Calculated properties

NbV3O8 (#65), sheared by +2.25% between the [001] and [100] axes by DFT-PBE => magnetization M 0.33 μ_B/atom
1T-HfSe2 (P-3m1) by PET-MAD-S 1.6 (machine-learned potential) (remark: doubtful: it includes the strain energy of another functional's geometry) => ΔH_f -1.53 eV atom⁻¹
ZnHgSSe (#160) by DFT-PBEsol => atomic volume 23.9 Å^3/atom
L12 TaCo3 (Pm-3m) by PET-OMAD-S (machine-learned potential) => atomic volume 11.5 Å^3/atom; vs experiment: volume = 12.36 Å³/atom (diffraction)